Calculated properties

HfCoNiSi$_{2}$ in I$\bar{4}$m2, +1.5% biaxial strain in the (100) plane
functional: DFT-PBEsol
theoretical band gap: 0.00 eV

InGaZnO4 in R3m, -1.5% biaxial strain in the (0001) plane
functional: DFT-PBE
theoretical band gap: 1.12 eV
experimental value: unstrained InGaZnO4 (R-3m): band gap 3.5 eV (single crystal)

4H-SiC in P63mc, +3% biaxial strain in the (0001) plane
functional: HSE06@PBE
theoretical band gap: 2.93 eV
experimental value: unstrained SiC (4H, P63mc): band gap 3.2 eV (300 K)

cubic Laves phase HfW$_{2}$, +3% uniaxial strain along [111]
functional: DFT-PBE
theoretical band gap: 0.00 eV

Li$_{7}$TaO$_{6}$ in R3, +1.5% uniaxial strain along [1-100], other dimensions held
functional: DFT-PBEsol
theoretical band gap: 4.40 eV

Ba2BiTaO6 in I4/m, +2.4% uniaxial strain along [001], other dimensions held
functional: DFT-PBE
theoretical band gap: 2.66 eV
experimental value: Ba2BiTaO6 (R-3): band gap 3.2 eV (film, 40 nm, optical absorption)

ordered Ge$_{0.75}$Si$_{0.25}$O$_{2}$ in P2/m, +1.6% uniaxial strain along [001], other dimensions held
functional: HSE06@PBE
theoretical band gap: 3.51 eV

ordered InAs$_{0.4}$Sb$_{0.6}$ in R3m, at 0.5 GPa
functional: DFT-PBE
theoretical band gap: 0.00 eV
experimental value: InAs0.4Sb0.6 (alloy, F-43m) at ambient pressure: optical gap 0.1 eV (298 K, approximate composition of gap minimum; may be raised by Moss-Burstein shift, optical absorption)